Within r²SCAN+D3(BJ), BiOF (space group R-3m, No. 166) (shear strain of +1.5% between the [1-100] and [0001] directions) (remark: doubtful) is found to have a mean electron mass of 0.53 electron masses.

Within HSE06 hybrid DFT, Ti3MoC4 (space group R-3m, No. 166) is found to have an energy of formation of -0.8 eV per atom.

Within TASK, CsK3S2 (space group P-4m2) is found to have a hole mass (harmonic mean over directions) of 2.499 m_e.

Hf2GeSiO8 (space group I-4, No. 82) was studied in SCAN (remark: doubtful), where its hole mass (harmonic mean over directions) equals 1.481 m_e.

Within PBEsol+DMFT, Ni4AgSe8 (space group F-43m, No. 216) (+1.6% [111] uniaxial strain) is found to have a largest lasting moment of a d shell in the paramagnet of 0.127 μB, a largest instantaneous moment of a d shell of 1.100 μB and a mass enhancement of the quasiparticles of 1.153.

Na2Li4Ac2BiSb3 (space group Cm, No. 8) was studied in DFT (PBEsol) (remark: doubtful), where its mean electron mass equals 0.32 electron masses.

VS2 (space group R3m, No. 160) was studied in RPA@r²SCAN (remark: doubtful: it includes the strain energy of another functional's geometry), where its energy of formation equals -1.0 eV per atom.

When MgGeO3 (C2/c) is measured, the volume is 10.88 Å³/atom (293 K, diffraction). Within r2SCAN meta-GGA, post-perovskite MgGeO3 is found to have a volume of 9 Å³ per atom.

Within WC, Al4As3Sb (space group I212121, No. 24) is found to have an energy of formation of -0.4 eV per atom.

Zn3S2Se (space group P-4m2, No. 115) was studied in SCAN (remark: doubtful: it includes the strain energy of another functional's geometry), where its energy of formation equals -0.9 eV per atom.

Within DFT (PBEsol), CaMg2Hf9O3 (space group P-3m1, No. 164) is found to have an energy of formation of -0.9 eV per atom.

Within r2SCAN meta-GGA, Fe2CoPd (space group Cmmm, No. 65) (biaxially strained by +0.5% in the (001) plane) is found to have a calculated band gap of 0.0 eV.

Fe4TiSi3 (space group P4/mmm, No. 123) was studied in sX-LDA, where its calculated band gap equals 0.6 eV.

Sr3HfFeRuO9 (space group P3m1, No. 156) was studied in r2SCAN meta-GGA, where its density equals 6.770 g/cm³.

CaY2O4 (space group Fd-3m, No. 227) (fixed CaLa2O4 cell) was studied in sX-LDA, where its calculated band gap equals 4.5 eV.

CaLa2RhO6 (space group R-3, No. 148) ((0001)-plane biaxial strain: -2.25%, cell clamped out of plane) was studied in DFT (PBEsol) (remark: doubtful: the average over energy may be far from the value at the Fermi level itself, and can even change the other way), where its density of states within about 0.2 eV of the Fermi level equals 0.515 states/eV per atom.

Within HSE06 hybrid DFT, HfSiO4 (space group I41/amd) (-1% uniaxial strain along [001]) (remark: doubtful: two programs disagree under PBEsol) is found to have a mean electron mass of 2.98 electron masses.

BiMoN3 (space group Ama2, No. 40) was studied in vdW-DF3-opt2, where its mean electron mass equals 0.41 electron masses.

PbS3 (space group P21/m) was studied in rev-vdW-DF2, where its volume equals 25 Å³ per atom.

Measurements on BiSI (Pnma) find a band gap of 1.63 eV (band-edge photoluminescence peak at room temperature). demicheleite-(I) (BiSI) was studied in DFT-LDA, where its calculated band gap equals 1.6 eV.

Y6Al2O (space group Fm-3m) was studied in DFT (PBEsol), where its density of states within about 0.2 eV of the Fermi level equals 0.772 states/eV per atom.

Within DFT (PBEsol), Cu4Al (space group R-3m) is found to have a density of states within about 0.2 eV of the Fermi level of 0.323 states/eV per atom.

In6S7 (space group P21/m) (+0.75% biaxial strain in the (001) plane) was studied in DFT (PBEsol), where its energy relative to the unstrained cell equals 0.614 meV/atom and its mean in-plane stress, positive in tension equals 0.614 GPa.

Within HSE06 hybrid DFT, Zr6Ge2N (space group P-31m, No. 162) (biaxially strained by -1% in the (11-20) plane) is found to have a volume of 20 Å³ per atom.